DFT results

formula, symmetry, case, theory, remark, result, lab value
W2Co, "I4/mcm, no. 140", -, r²SCAN, -, mean atomic volume 14.0 Å3/atom, -
Sc2Te3, "Fddd, no. 70", -, HSE06, -, cell parameter a 8.304 Å; unit-cell parameter b 11.71 Å; cell length c 24.78 Å; density 5.212 g cm⁻³; mean nearest-neighbor separation 2.903 Å; mean nearest-neighbour (NN) distance of tellurium for a coordination number of 4 2.922 Å, "a = 8.222, b = 11.629, c = 24.608 Å (298 K, diffraction, on the paper's own axes); Sc2Te3 (hexagonal): density = 5.29 g/cm³ (298 K)"
Y3GaN, "Pm-3m, no. 221", "neutral yttrium vacancy (V_{Y}), periodic cell with 40 atoms", r²SCAN, -, average outward relaxation of the first-neighbor shell around the defect 0.090 Å; maximum displacement of a host atom from its unrelaxed position 0.192 Å, -
Ga2AlB2As5, Cm, "C substituting for B (site 1 of 2), 1 in 12", HSE06, -, computed largest gap near EF 0.564 eV; computed occupied-unoccupied gap 0.000 eV, -
Na5InO4(010), "Pmmn, no. 59", 3.8 Å thick film, LDA, -, conduction band minimum below the vacuum level 2.90 eV, -
Bi2Te2O7, "C2/m, no. 12", -, PBEsol, -, bulk modulus B0 37 GPa, -
TiCoNi2Si2, "P21/m, no. 11", -, LDA, -, density of states within about 0.4 eV of the Fermi energy 0.681 states/eV per atom, -
ordered Ta0.5Nb1.5NiSi2, "Cm, no. 8", -, BLYP, doubtful: it includes the strain energy of another functional's geometry, energy relative to the composition-weighted average of Nb2NiSi2 and Ta2NiSi2 in their Immm forms -0.628 meV atom⁻¹, -
ZrPt2Se5Te, "Cm, no. 8", -, HSE06+D3, -, computed minimum direct band gap 1.105 eV, -
Ag9Cu, "P4/m, no. 83", -, HSE06, -, computed electronic band gap 0.00 eV, -
SrSbO2Cl, P21/m, "(010) surface, 8.3 Å film", LDA, -, conduction band minimum below the vacuum level 2.63 eV, -
Ta3W2, I4/mmm, "Mo substituting for W, 1 in 10", PBEsol, -, density of states within about 0.4 eV of the Fermi energy 0.894 states/eV per atom, -